[G₀W₀@r2SCAN] antifluorite potassium selenide [#225], on the r2SCAN+rVV10 structure: theoretical Eg = 4.1 eV
[SCAN] hexagonal YbAgGe [#189]: m_spin(Yb) = 0.00 μ_B; vs experiment: ordered moment = 1.62 μB (for Yb, neutron diffraction)
[PBE0] BiPS4 [Ibca]: cell volume per atom = 25 Å^3/atom; vs experiment: volume = 24.13 Å³/atom (diffraction)
[DFT-PBEsol] orthorhombic Ba2TiGe2O8 (barium titanium germanate) [#35]: cell volume per atom = 16 Å^3/atom; vs experiment: volume = 15.61 Å³/atom (diffraction)